Simulation summary

titanium nickelide austenite; rVV10; elastic stiffness c33 180 GPa; elastic stiffness c44 49.0 GPa; elastic stiffness c66 49.0 GPa; vs lab value: C44 = 40 GPa (B2)
CePt in Cmcm; HSE06+D3; atomic volume 23 Å³ per atom; vs lab value: volume = 23.78 Å³/atom (diffraction)